Task: estimate the r²SCAN+U result for LiCo₄GaO₈ (space group R3̄m).
Answer: calculated least direct gap 2.08 eV and calculated band gap with spin-orbit coupling 2.08 eV

Q: What does HSE06 give for Zn₁₁SiSb₉As (space group P1)?
A: The calculated least direct gap is 0.62 eV.

Q: What does r2SCAN give for wolframite-type MnMoO₄ (space group P2/c)?
A: The calculated least direct gap is 1.28 eV.

Q: What does HSE06 give for LiMoO₂ (space group P1̄)?
A: The calculated least direct gap is 1.90 eV, the density is 6.17 g/cm³ and the energy above competing phases is -20 meV/atom.

Q: What does r2SCAN give for ZnTeO4 (space group P2/c)?
A: The calculated least direct gap is 1.86 eV.

In experiments on ZnAs2 (P21/c), the band gap is 0.9 eV (298 K).
Task: estimate the HSE06 result for ZnAs₂ (space group Pna2₁).
Answer: calculated least direct gap 1.85 eV

Experimentally, PbTe (Fm-3m) has a smallest direct gap of 0.32 eV (rocksalt, 300 K, direct), a band gap of 0.19 eV (rock salt, 4 K, earlier experiment) and a density of 8.1 g/cm³.
Q: What does HSE06 give for rock-salt PbTe (space group Fm3̄m)?
A: The calculated least direct gap is 1.19 eV, the calculated band gap with spin-orbit coupling is 0.23 eV, the density is 8.01 g/cm³ and the energy above competing phases is -272 meV/atom.

Q: What does HSE06 give for MnInAlS₄ (space group I4̄)?
A: The calculated least direct gap is 3.28 eV.

Q: What does HSE06+D3 give for Mg₂GeS₃ (space group P3̄m1)?
A: The calculated least direct gap is 1.35 eV, the density is 3.43 g/cm³ and the energy above competing phases is 74 meV/atom.

Q: What does HSE06 give for CsAl(CN₂)₂ (space group Fdd2)?
A: The calculated least direct gap is 5.13 eV.

Q: What does r2SCAN give for TiSnO3 (space group P-31c)?
A: The calculated least direct gap is 1.81 eV.

Task: estimate the r²SCAN+U result for Cu₂Zn₃(AsO₄)₃ (space group C2/c).
Answer: calculated least direct gap 1.17 eV